formula	space group	system	functional	remark	result	expt.
tetragonal gallium antimonate	I4₁md	-	r2SCAN+rVV10	-	ΔHf -1.87 eV/atom	-
tetragonal Sr₂MnIrSi₂	P-4m2	-	DFT-r2SCAN	the magnetic order is undecided	magnetic moment per atom 0.47 μB per atom	-
tetragonal NaAg₂TaS₄	I-42m	-	DFT-HSE06	-	theoretical lowest direct bandgap 3.05 eV	-
tetragonal LuAcSi	I4/mmm	(001) surface plane	r2SCAN+rVV10	-	surface energy per unit area 0.70 J/m2	-
GdOBr	P-6m2	face: (0 0 1)	a learned potential, on slabs that it relaxed and DFT didn't	-	average surface energy of the equilibrium crystal shape from slabs relaxed with a machine-learned potential rather than DFT 0.69 J/m2; area fraction of the dominant facet family in the Wulff shape (MLIP-relaxed slabs, no DFT relaxation) 27 %; flatness of the equilibrium crystal shape from slabs relaxed with a machine-learning potential rather than DFT 2.12; equilibrium crystal shape (ECS) elongation from MLFF-relaxed slabs without DFT relaxation 1; Wulff shape sphericity (MLIP-relaxed slabs, no DFT relaxation) 0.88; proportion of the equilibrium habit covered by {001} faces, based on MLP-relaxed slabs without DFT re-relaxation 27 %	-
GaSb grown in a hydrogen ambient (10^−1 bar, 700 °C, anion share 0) with Zn at a doping level of 10^20.05 cm⁻³ and given a post-growth anneal at 400 °C	-	-	VASP (PBEsol with hybrid band edges)	-	log10 of the hole concentration in cm⁻³ 20.05; acceptor ionisation energy 0.0107 eV; log10 of the compensating charge concentration in cm⁻³ 17.58; solid solubility as log10(atoms/cm³) 20.13; solute supersaturation Δμ -0.0430 eV	-
hexagonal LaThAl₄	P6/mmm	-	DFT-r2SCAN	-	theoretical band gap Eg 0.00 eV	-
tetragonal Tb₂TiN₂S₂	I4/mmm	-	DFT-r2SCAN	4f moments left out	magnetic moment per atom 0.00 μB per atom	-
Si–Si(O) dimer capped with H on the left and OH on the right at a strain of +0.5%	-	-	VASP (PBE, initial state)	-	O 1s CLS -0.34 eV; Si 2p core-level shift of the right atom 0.56 eV	-
tetragonal ReAlSi	P4/nmm	-	DFT (LDA)	-	magnetic moment per atom 0.00 μB per atom	-
M'-yttrium tantalate	P2/c	-	DFT-r2SCAN	-	average volume per atom 12.3 Å³/atom	volume 12.21 Å³/atom (diffraction)
A-type NiSi₂/Si (Pt first, 1/3 Sb in plane 0, doping 3 × 10²⁰ cm⁻³)	-	-	DFT-PBEsol	-	interface separation work (W_sep) 2.39 J/m2; depth of the Fermi energy within the bands of the slab itself 0.00 eV	-
rhombohedral La₃Pt₉H	R3m	spin polarization neglected	DFT-r2SCAN	-	ΔHf -0.92 eV/atom	-
orthorhombic Pd₈P	Cmmm	(151) surface plane	DFT-r2SCAN	-	surface energy per unit area 1.45 J/m2	-
KInClF3	Cmcm	-	DFT-HSE06	-	theoretical band gap Eg 5.73 eV	-
Te in 3 µm of silicon, doped to 6e14 cm⁻³	-	-	VASP (PBE, one k-point)	-	depth of the last level below the conduction band edge 0.382 eV; base-10 logarithm of the dark current density -16.5 A/cm²	-